First-principles data

formula & symmetry & system & functional & volume [Å3/atom] & experimental value \\
\hline
Fe$_2$Pt$_2$PdNi$_3$ & Pmm2, no. 25 & - & EAM (force field) & 12.3 & - \\
galena (PbS) & Fm-3m & - & LAK & 28.4 & volume = 26.06 Å³/atom (250 K, diffraction) \\
RuCo2Si6 & P-3m1 & at 5 GPa & DFT-PBE & 13.2 & - \\
Sr2NbTiO6 & P4/mmm & - & DFT (LDA) & 12.1 & - \\
Cs2CuAsI6 & No. 225 & - & DFT-PBE & 39.1 & - \\
YRe$_2$SiC & Cmcm, no. 63 & pressure: 4 GPa & MACE-MPA-0 (machine-learned potential) & 15.4 & - \\
CdHg$_3$STe$_3$ & Pmm2, no. 25 & - & DFT-r2SCAN & 33.0 & - \\
monoclinic InGaAl2O6 & Cm & ε_biax = -2% in the (010) plane & DFT-PBEsol & 10.6 & - \\
Zn$_2$SSe & P3m1, no. 156 & P3m1 atomic arrangement with 25% mixed pairs & DFT-PBE & 21.9 & - \\
Pt$_2$PdNiSi$_4$ & Pm, no. 6 & under uniaxial strain of +1% in the [001] direction & DFT-PBE & 14.6 & - \\
monoclinic NiWO$_4$ & - & ferromagnetic & DFT-PBEsol & 10.4 & NiWO4 (P2/c): volume = 10.65 Å³/atom (diffraction) \\
4H diamond (C) & - & under uniaxial strain of +0.8% in the [0001] direction & PET-OMat-S (machine-learned potential) & 5.8 & unstrained C (Fd-3m): volume = 5.67 Å³/atom (313 K, diffraction) \\
Al$_2$NP & R3m, no. 160 & - & TPSS & 15.1 & - \\
Hf$_2$TiCrN$_4$ & P2/m, no. 10 & - & PET-OMat-S (machine-learned potential) & 10.5 & - \\
Al$_7$As$_3$Sb$_4$ & Cm, no. 8 & - & DFT-PBEsol & 26.3 & - \\
FePt & P-6m2 & - & PET-OMat-S (machine-learned potential) & 14.0 & FePt (P4/mmm): volume = 13.80 Å³/atom (diffraction) \\
zinc-blende InSb & F-43m & -1.5% biaxial strain in the (001) plane & DFT (LDA) & 33.2 & unstrained InSb (F-43m): volume = 33.98 Å³/atom (diffraction) \\
CoPd$_3$Ni$_2$ & C2/m, no. 12 & under uniaxial strain of -4.5% in the [001] direction & EAM (force field) & 13.1 & - \\
Pb$_3$ZrHf$_2$O$_9$ & Cmmm, no. 65 & - & SevenNet-0 (machine-learned potential) & 14.6 & - \\
PbSi$_3$C$_2$Ge$_2$ & Cmm2, no. 35 & - & PET-MAD-S 1.6 (machine-learned potential) & 17.0 & - \\
LaPt2GeSn & Pmm2 & -1.5% uniaxial strain along [001] & PET-OMat-S (machine-learned potential) & 21.6 & - \\
forsterite (Mg2SiO4) & Pnma & -4.5% uniaxial strain along [100] & DFT-PBEsol & 10.1 & unstrained Mg2SiO4 (Pnma): volume = 10.37 Å³/atom (diffraction) \\
Cu$_4$Ag$_2$GaSn & Amm2, no. 38 & biaxial ε$_∥$ = -2%, (010) plane & DFT-PBEsol & 14.4 & - \\
Bi$_3$SbTe$_6$ & Pm, no. 6 & biaxial ε$_∥$ = +1.5%, (001) plane & GFN1-xTB (tight binding) & 30.6 & - \\